Simulation summary

| Formula | Space group | Method | Volume per atom [Å^3/atom] | experimental value |
|---|---|---|---|---|
| WCl6 | R-3 | r2SCAN+D4 | 26 | volume 25.50 Å³/atom (diffraction) |
| Cs<sub>3</sub>Fe<sub>2</sub>O<sub>3</sub>F<sub>3</sub> | Cm | r2SCAN+U | 24 | - |
| Li<sub>5</sub>Fe<sub>3</sub>Si<sub>2</sub>O<sub>10</sub> | C2 | r2SCAN+U | 9 | - |
| LiScS<sub>2</sub> | R-3m | r2SCAN+rVV10 | 18 | - |
| MnFeSe<sub>2</sub> | Pna2<sub>1</sub> | r2SCAN+rVV10 | 23 | - |
| LiPd<sub>2</sub>Sn | Fm-3m | PBE | 16 | volume 15.36 Å³/atom (diffraction) |
| NaVMoO<sub>6</sub> | Cm | r2SCAN+U | 13 | - |
| Fe8Si3O16 | Cm | r2SCAN+U | 11 | - |